DFT results

rVV10 gives SnBiSbTe4 in R3m, no. 160 a lattice constant a of 4.475 angstrom, a cell length c of 42.10 angstrom, a ρ_calc of 6.550 g/cm³ and an avg. NN distance rNN of 3.143 angstrom.

LDA gives NaBiTi2O6 in R3 (at 4 GPa) a lattice constant a of 5.363 angstrom, a cell length c of 13.19 angstrom, a ρ_calc of 6.421 g/cm³ and an avg. NN distance rNN of 1.959 angstrom. Experiment gives Na0.5Bi0.5TiO3 (alloy, rhombohedral perovskite, R3c) at ambient pressure a density of 6.01 g/cm³ (ceramic, X-ray density, powder XRD Rietveld).

PBE+U gives Mg3Eu2Sb4 in Cmce, no. 64 a lattice constant a of 6.702 angstrom, a lattice parameter b of 16.89 angstrom and a cell length c of 8.790 angstrom.

r2SCAN gives thortveitite-type Mn2V2O7 (+1.5% uniaxial strain parallel to [100]) a lattice constant a of 6.486 angstrom, a lattice parameter b of 8.682 angstrom, a cell length c of 4.992 angstrom, a ρ_calc of 3.916 g/cm³, an avg. NN distance rNN of 1.792 angstrom and a smallest first-neighbour distance of manganese of 2.063 angstrom. Experimentally, Mn2V2O7 (beta, monoclinic, C2/m) has a = 6.713, b = 8.725, c = 4.969 Å (diffraction, on the paper's own axes). Experimentally, unstrained Mn2V2O7 (thortveitite type, C2/m) has a density of 3.79 g/cm³ (pycnometry).